Computed values

[r²SCAN] U9C3P2S4 (P-3m1) (remark: the magnetic order is undecided): max. atomic moment = 2.23 μ_B, μ0M = 0.41 T, modulus of the electron spin polarization P(EF) = 18 %, ferromagnetic stabilization energy relative to the lowest competing magnetic order = -6 meV per magnetic atom
[r²SCAN] NaCrSe2 (R-3m): max. atomic moment = 2.97 μ_B, μ0M = 0.42 T, ferromagnetic stabilization energy relative to the lowest competing magnetic order = 0.0 meV per magnetic atom [experimental value: ordered moment = 2.3 μB (for Cr, neutron diffraction), saturation moment per atom = 0.75 μB (single crystal, in a saturating field, 2 K, SQUID magnetometry)]